KRbAl2S4 (Pm) was studied in LDA, where its atomic volume equals 27.6 Å³ per atom.
L12 TiPt₃ (+2% uniaxial deformation along [111]) was studied in LAK, where its atomic volume equals 15.7 Å³ per atom. As measured, unstrained TiPt3 (Pm-3m) has a volume of 14.80 Å³/atom (diffraction).
Within PBEsol, Sc₂AlN₃ (P3̄m1) is found to have an atomic volume of 10.2 Å³ per atom.
La₃AuCu₂ (P4/mmm) was studied in PBEsol, where its atomic volume equals 24.0 Å³ per atom.